Calculated properties

scheelite-type CaMoO4 (I41/a) / r²SCAN (remark: without LO-TO splitting) / highest optical phonon frequency at Γ 895 cm⁻¹ [experiment: highest zone-centre phonon 877 cm⁻¹ (Raman spectroscopy)]
L10 TiGa / PBEsol (remark: without LO-TO splitting) / highest optical phonon frequency at Γ 273 cm⁻¹
CuMg (Pm-3m, #221), +0.75% shear deformation between [001] and [110] / r²SCAN (remark: without LO-TO splitting) / highest optical phonon frequency at Γ 245 cm⁻¹
In2YAlN4 (P3m1, #156) / PBE (remark: without LO-TO splitting) / highest optical phonon frequency at Γ 738 cm⁻¹